MACE-MPA-0 (machine-learned potential) run on SiO2 in P6322, at 2 GPa finished: mean atomic volume = 15 Å^3/atom [experimental value: SiO2 (P3121) at ambient pressure: volume = 12.62 Å³/atom (diffraction)]
GGA-PBEsol run on monoclinic Ga3AlSbPAs2 in Pm, -0.75% equibiaxial strain in (001) (remark: doubtful) finished: electron band mass = 0.08 m0
Stillinger-Weber (force field) run on trigonal Zn3S2Se in P3m1, under biaxial strain of +2% in the (0001) plane, other dimensions fixed finished: energy relative to the unstrained structure = 9.461 meV/atom, mean biaxial stress (tension positive) = 3.543 GPa
GGA-PBEsol run on NaNbO3 in R3m, +4.5% shear strain between [1-100] and [11-20] finished: electron band mass = 0.47 m0
vdW-DF-C09 run on tetragonal NaLaVO4 in I4mm, shear strain of +1.8% between the [001] and [100] directions finished: N(E) within ~0.2 eV of EF = 0.494 states/eV per atom, spin polarisation near the Fermi level = 86.34 %, largest local spin magnetic moment μ_spin = 0.662 Bohr magnetons
GGA-PBE run on hexagonal close-packed Ir, under biaxial strain of -3% in the (0001) plane, other dimensions fixed finished: N(E) within ~0.2 eV of EF = 1.118 states/eV per atom, average Fermi velocity = 5.848 10⁵ m/s, energy relative to the unstrained structure = 72.20 meV/atom, mean biaxial stress (tension positive) = -28.95 GPa
SevenNet-l3i5 (machine-learned potential) run on orthorhombic Mg2Cd2Se3Te in Pmm2 finished: Voigt–Reuss–Hill shear modulus = 14.78 GPa, isotropic Young's modulus in the Voigt–Reuss–Hill (VRH) scheme = 39.55 GPa, νH = 0.338, longitudinal sound speed in the polycrystalline material = 3.702 km s⁻¹, isotropic aggregate VS = 1.831 km s⁻¹, Debye temperature ΘD from the average sound velocity = 196.8 K
GGA-PBEsol run on monoclinic AlBP2 in Cm finished: average distance from the P site to its first coordination shell = 2.063 Å
PBEsol+U+D3(BJ) run on monoclinic Li3Cu5O4 in C2 finished: directionally averaged hole effective mass (harmonic mean) = 1.085 m0
GGA-PBE run on SnSiCO6 in P2 finished: ρ = 3.519 g/cm3, mean NN distance = 1.531 Å, lattice constant a = 4.800 Å, lattice constant b = 5.512 Å, lattice parameter c = 5.073 Å, cell angle beta (conventional cell) = 116.4 °
DFT-LDA run on orthorhombic Cr2NbN3 in Immm finished: magnetic moment = 0.7 μB/atom
GGA-PBE run on ZrTaAl2 in P4/mmm finished: ρ = 7.527 g/cm3, mean NN distance = 2.940 Å, lattice constant a = 4.158 Å, lattice parameter c = 4.162 Å, average Al-site bond length (12 nearest neighbors) = 2.941 Å